We ran MACE-MPA-0 (machine-learned potential) on Mg2CdAsP [P-4m2] ((2,2) superlattice) and found that its volume is 21.1 Å³/atom. We ran GGA-PBEsol on Mo6IrPt [P-4m2] ((2,2) superlattice) (remark: doubtful: it includes the strain energy of another functional's geometry) and found that its formation energy is -0.11 eV/atom. We ran DFT-LDA on InAlAsP [Pmm2] and found that its hole mass (harmonic mean over directions) is 0.137 m_e. When Cd2MgZnTe4 [P2221] ((2,2) superlattice) is calculated with GGA-PBEsol, the hole mass (harmonic mean over directions) is 0.222 m_e. We ran PBE+D4 on Ba6PNBi2 [P-6m2] ((2,2) superlattice) and found that its hole mass (harmonic mean over directions) is 0.104 m_e. Experimentally, InSn (phase not stated) has a band gap of 0 eV (a metal, no gap). When InSn [P4/mmm] (1 + 1 superlattice) is calculated with r²SCAN, the calculated band gap is 0.00 eV. When an atomically thin sheet of VTe2 (bilayer, parallel stacking, Te above a hollow site) is calculated with DFT-LDA, the largest spin moment on one atom is 0.599 μB and the binding energy of the two layers is 0.315 J/m². When In2Ga2Sb3P [P-42m] (2 + 2 superlattice) is calculated with PET-OMAD-S (machine-learned potential), the elastic Debye temperature is 221.1 K. We ran r²SCAN on Ni2MnFe [P-6m2] ((1,1) superlattice) and found that its density of states within about 0.4 eV of the Fermi level is 0.819 states/eV per atom, its spin polarisation near the Fermi level is -41.16 % and its largest spin moment on one atom is 3.052 μB. When SnMoNi6 [Pmm2] ((1,1) superlattice) is calculated with GGA-PBEsol, the mean distance from Sn to its 12 nearest neighbours is 2.590 Å. When CdZnS2 [P3m1] is calculated with mBJ, the hole mass (harmonic mean over directions) is 0.669 m_e. When TaNb3BiAsP2 [Pmm2] ((1,1) superlattice) is calculated with GGA-PBEsol, the formation energy is -0.56 eV/atom. We ran revPBE+D3(BJ) on an atomically thin sheet of BiSbSe2Te (bilayer, 180° twist, Se on top of Te) (remark: doubtful) and found that its ionization energy is 5.11 eV. We ran GGA-PBE on a sheet of PbSb2Te4 and found that its ionization energy is 5.12 eV. When Y2Nb2N4SeS [P3m1] ((2,2) superlattice) is calculated with GGA-PBEsol, the formation energy is -1.46 eV/atom. We ran vdW-DF-cx on ZrTaSi2 [Pmn21] and found that its formation energy is -0.71 eV/atom. When MgZnSe2 [Pmc21] ((1,1) superlattice) is calculated with DFT-LDA, the formation energy is -0.93 eV/atom. When an atomically thin sheet of HfSeTe is calculated with PET-OMat-S (machine-learned potential) (remark: doubtful: it includes the strain energy of another functional's geometry), the formation energy is -1.08 eV/atom. Measurements on SrZrO3 (Pnma) find a volume of 13.79 Å³/atom (diffraction). We ran rigid-ion Morse (force field) on cubic SrZrO3 [Pm-3m] and found that its volume is 14.4 Å³/atom. When Ta2NbN3 [P-6] is calculated with GGA-PBEsol, the volume is 11.2 Å³/atom. When Cs2CdPbBr6 [P4/mmm] (1 + 1 superlattice) is calculated with PBEsol+D3, the elastic Debye temperature is 168.1 K. We ran PET-OMAD-S+D3(BJ) (machine-learned potential) on WMoSe4 [P-6m2] and found that its volume is 18.8 Å³/atom. When Mg3In3Si2 [Pm] is calculated with r²SCAN+D3(BJ) (remark: doubtful: it includes the strain energy of another functional's geometry), the formation energy is 0.09 eV/atom. We ran BLYP+D3 on an atomically thin sheet of InGaS2 and found that its calculated smallest direct gap is 2.161 eV. When layered hexagonal ScN is calculated with GGA-PBEsol, the hole mass (harmonic mean over directions) is 0.334 m_e. We ran BLYP on La2MnCoSiGe [Pm] ((2,2) superlattice) and found that its largest spin moment on one atom is 2.184 μB. When Y2TaNbO8 [P-4m2] ((2,2) superlattice) is calculated with GGA-PBE, the volume is 15.0 Å³/atom. When Ga4SbAs3 [P3m1] is calculated with PET-MAD-S 1.6 (machine-learned potential), the volume is 24.3 Å³/atom. We ran PET-MAD-S 1.6 (machine-learned potential) on Cd4BiAsCl2 [P3m1] ((1,1) superlattice) and found that its shear modulus (Hill average) is 5.49 GPa, its Young's modulus (Hill average) is 15.44 GPa, its elastic constant C11 is 44.93 GPa, its elastic constant C12 is 37.52 GPa, its elastic constant C13 is 21.60 GPa and its elastic constant C33 is 24.78 GPa. We ran SevenNet-l3i5+D3(BJ) (machine-learned potential) on a sheet of MoSSe (two layers, turned 180°, S over Se) and found that its binding energy of the two layers is 0.403 J/m². When FeRuSiP [Pm] ((1,1) superlattice) is calculated with SevenNet-l3i5 (machine-learned potential), the shear modulus (Hill average) is 85.39 GPa, the Young's modulus (Hill average) is 227.0 GPa, the highest zone-centre vibration of the computed cell is 429.8 cm⁻¹, the Poisson's ratio (Hill average) is 0.329, the longitudinal speed of sound in a polycrystal is 6.839 km/s and the transverse speed of sound in a polycrystal is 3.451 km/s. We ran SevenNet-0 (machine-learned potential) on HfSnCO [R3m] and found that its shear modulus (Hill average) is 26.33 GPa, its Young's modulus (Hill average) is 69.52 GPa, its elastic constant C11 is 178.0 GPa, its elastic constant C12 is 85.61 GPa, its elastic constant C13 is 10.44 GPa and its elastic constant C33 is 84.42 GPa.